Simulation summary

| crystal | space group | case | lab value | functional | remark | result |
|---|---|---|---|---|---|---|
| Fe4Co3Ge | R-3m, #166 | - | - | r2SCAN | - | ρ_calc 8.33 g/cm^3; ΔE vs. competing phases 219 meV/atom; cohesive energy E_c 4.55 eV/atom; density of states at the Fermi energy 0.86 per eV per atom |
| rubidium difluorophosphate (RbPO2F2) | Pnma, #62 | - | - | r2SCAN | - | ρ_calc 3.09 g/cm^3; ΔE vs. competing phases -2 meV/atom; cohesive energy E_c 4.62 eV/atom |
| Ti6ON | P-31c, #163 | - | - | Meep, on r²SCAN | - | WGP extinction ratio at 248 nm 26.0 dB; wire-grid polarizer transmittance at 248 nm 48 % |
| Gd3GaO6 | Cmc21 | - | - | r2SCAN | - | heat of formation -3.35 eV/atom |
| Pb3CdSe4 | R-3m | temperature: 600, bands: hse06, carriers: electrons, doping: 19 | - | strained cells' levels (r²SCAN, without spin-orbit coupling) | - | electron DP constant 2.5 eV |
| gamma-In2Se3 | P61 | (0001) surface | - | r2SCAN | may be polar | surface energy per unit area 0.34 J/m² |
| SnTaS2 | P63/mmc, #194 | - | density = 7.31 g/cm³ (density from cell, neutron powder diffraction) | r2SCAN | - | ρ_calc 7.19 g/cm^3; ΔE vs. competing phases 2 meV/atom; cohesive energy E_c 5.23 eV/atom; density of states at the Fermi energy 0.25 per eV per atom |
| CdSbS2Br | C2/m, #12 | - | - | r²SCAN+rVV10 | - | lattice thermal conductivity along the most conductive direction at 300 K (BTE, r2SCAN) 1.65 W/mK |
| indium monotelluride (InTe) | Pm-3m, #221 | - | InTe (tetragonal TlSe-type, I4/mcm): band gap = 0.4 eV (77 K, scanning tunnelling spectroscopy) | r²SCAN+rVV10 | - | calculated band gap E_g 0.00 eV |
| Na2BaGeO4 | I-42m, #121 | - | - | Boltzmann equation in the hybrid HSE06 | - | off-diagonal share of the lattice thermal conductivity at 300 K in an HSE06 BTE calculation 17.51 %; max/min LTC anisotropy at 300 K (DFT-HSE06 + BTE) 1.43; HSE06-BTE phonon thermal conductivity at 300 K, minimised over all directions 1.58 W/mK; mean relative phonon linewidth at 300 K (BTE, HSE06) 4.64 %; average lattice thermal conductivity at 300 K (HSE06) 2.04 W/mK |
| Li2HgSiO4 | I-42m, #121 | - | - | r2SCAN | - | K_0 89 GPa |
| CsCl-type OsAl | - | (310) surface plane | - | r2SCAN | - | surface energy per unit area 2.83 J/m² |
| Hf2Hg | I4/mmm | (001) surface | - | r²SCAN+rVV10 | - | vacuum work function 4.14 eV |
| K5AuI4 | I4/mmm, #139 | temperature: 300, bands: hse06, doping: 19 | - | Boltzmann transport at a constant relaxation time (r²SCAN's bands fitted to HSE06's, with spin-orbit coupling) | - | S (p = 10¹⁹ cm⁻³, T = 300 K, constant τ) 473 μV K⁻¹; m*_cond (10¹⁹ holes/cm³, 300 K) 5.77 m0; complexity factor at 300 K under 10¹⁹ cm⁻³ hole doping 0.6; power factor S²σ at optimal hole doping at 300 K for a relaxation time of 10 fs 5.3 μW/(cm K²); (S²σ)_max for hole doping along the highest-PF axis (CRTA, τ = 10 fs, T = 300 K) 8.0 μW/(cm K²); thermoelectric power factor (PF) anisotropy ratio, best/worst axis, with hole doping optimised for the best axis (T = 300 K) 1000 |
| ordered Hg0.5Zn0.5S | R3m, #160 | - | - | AMSET without the carriers' screening of phonons (r²SCAN's bands fitted to HSE06's, with spin-orbit coupling) | - | hole mobility at 600 K (AMSET) 8 cm² V⁻¹ s⁻¹; maximum p-type power factor at 600 K from AMSET 8.6 μW/(cm K²); AMSET thermopower at 600 K for 10¹⁹ cm⁻³ hole doping 446 μV K⁻¹; peak p-type ZT at 600 K with an assumed lattice thermal conductivity 0.39; hole drift mobility along the second-best axis at T = 600 K from AMSET 10 cm² V⁻¹ s⁻¹; Fröhlich scattering rate for holes in the pristine material at 600 K 273.0 per ps |
| orthorhombic perovskite lanthanum yttrium oxide | - | - | - | HSE06 | - | calculated band gap E_g 6.32 eV |
| red lead (Pb3O4) | Pbam, #55 | - | - | HSE06, with r²SCAN's spin-orbit correction | - | calculated photodiode E_g 1.82 eV |
| BaAg4Se3 | Cmcm | temperature: 600, carriers: holes, doping: 19 | - | strained cells' stresses (r²SCAN+rVV10) | - | P-wave modulus M as provided to AMSET 71 GPa |
| AlSi3C3N | Pm, #6 | (013) surface plane | - | r2SCAN | - | surface energy per unit area 2.72 J/m² |
| zinc gallate spinel | - | - | - | an optimally tuned hybrid (PBE-based) | - | tuned short-range exact-exchange admixture 25.9 %; ⟨r²⟩ − ⟨r⟩² of the Wannier function used for tuning 1.22 Å² |
| β-indium monoselenide | - | - | InSe (R3m): thermal conductivity = 8.5 W/(m K) (in the basal plane, 295 K, beam-offset time-domain thermoreflectance) | Boltzmann equation in r²SCAN+rVV10 | - | relative coherence contribution to the lattice thermal conductivity at 300 K (BTE, r2SCAN) 0.44 %; ratio of largest to smallest principal lattice thermal conductivity at 300 K from the phonon Boltzmann equation at the r²SCAN level 7.24; worst-direction phonon thermal conductivity k_ph at 300 K (Boltzmann transport, r2SCAN) 1.66 W/mK; mean phonon Γ/ω at 300 K (r2SCAN BTE) 0.90 %; mean κ_lat at T = 300 K obtained by solving the phonon Boltzmann equation with r2SCAN force constants 8.57 W/mK |
| InSe3 | P1 | - | - | HSE06+D3 | - | net magnetization 0.00 μ_B/atom |
| NaLuCl4 | Pbcn, #60 | - | - | HSE06 | - | V/N 28.1 Å³ per atom |
| CuMg2O3 | Immm | - | - | Meep, on r²SCAN+U with the gap of HSE06 | - | WGP extinction ratio at 248 nm 4.1 dB; wire-grid polarizer transmittance at 248 nm 49 % |